When ordered Sc₀.₅In₀.₅N [P4/mmm] (+1.5% uniaxial strain along [001]) is calculated with PET-OMat-S+D3(BJ) (machine-learned potential) (remark: without LO-TO splitting), the highest-frequency Γ mode without LO–TO splitting is 492 cm-1. When PtCuAl [F-43m] is calculated with EAM (force field) (remark: without LO-TO splitting), the highest-frequency Γ mode without LO–TO splitting is 262 cm-1. When CdSnF4 [R-3m] is calculated with LDA (remark: doubtful; without LO-TO splitting), the highest-frequency Γ mode without LO–TO splitting is 336 cm-1. We ran r2SCAN on Li₅NCl₂ [R3̄m] (-0.75% uniaxial strain along [1-100]) (remark: without LO-TO splitting) and found that its highest-frequency Γ mode without LO–TO splitting is 666 cm-1. We ran PBEsol on TaNbN2 [P-6m2] (remark: without LO-TO splitting) and found that its highest-frequency Γ mode without LO–TO splitting is 617 cm-1. When Ta₂WRu intermetallic [P4/mmm] is calculated with PBEsol (remark: without LO-TO splitting), the highest-frequency Γ mode without LO–TO splitting is 209 cm-1. We ran PBE+D3(BJ) on α-platinum(IV) oxide [P3̄m1] (+1.2% biaxial strain in the (0001) plane) (remark: without LO-TO splitting) and found that its highest-frequency Γ mode without LO–TO splitting is 547 cm-1. When unstrained PtO2 (α, P-3m1) is measured, the highest zone-centre phonon is 560 cm⁻¹ (Eg, highest of Raman-active modes only, Raman scattering). We ran GFN1-xTB (tight binding) on a sheet of WMoSe4 (+1% biaxial strain in its plane) (remark: without LO-TO splitting) and found that its highest-frequency Γ mode without LO–TO splitting is 304 cm-1. We ran PBEsol on a nanosheet of ordered GeS₀.₅Se₀.₅ (remark: without LO-TO splitting) and found that its highest-frequency Γ mode without LO–TO splitting is 311 cm-1. When hafnium zirconium titanium oxide (HfZrTi₂O₈) [Cm] (-2% uniaxial strain along [010]) is calculated with PBEsol (remark: without LO-TO splitting), the highest-frequency Γ mode without LO–TO splitting is 852 cm-1. When ordered Cs₀.₅K₀.₅Br [P3̄m1] (+1.5% biaxial strain in the (0001) plane) is calculated with PBEsol (remark: without LO-TO splitting), the highest-frequency Γ mode without LO–TO splitting is 120 cm-1. When NiCuAl₄ intermetallic [P4/mmm] is calculated with SevenNet-l3i5 (machine-learned potential) (remark: without LO-TO splitting), the highest-frequency Γ mode without LO–TO splitting is 389 cm-1. We ran PET-OMat-S (machine-learned potential) on ZnIn2Te4 [I-4] (at 1.5 GPa) (remark: without LO-TO splitting) and found that its highest-frequency Γ mode without LO–TO splitting is 178 cm-1. Experiment gives ZnIn2Te4 (I-4) at ambient pressure a highest zone-centre phonon of 171 cm⁻¹ (far-infrared reflectivity). We ran GFN1-xTB (tight binding) on InGaN2 [P-4m2] (remark: without LO-TO splitting) and found that its highest-frequency Γ mode without LO–TO splitting is 437 cm-1. When CuSbCl₄ [P2/m] is calculated with MACE-MPA-0+D3(BJ) (machine-learned potential) (remark: without LO-TO splitting), the highest-frequency Γ mode without LO–TO splitting is 261 cm-1. We ran MACE-MPA-0 (machine-learned potential) on potassium aluminum titanium oxide (KAlTi₂O₆) [Amm2] (remark: without LO-TO splitting) and found that its highest-frequency Γ mode without LO–TO splitting is 857 cm-1.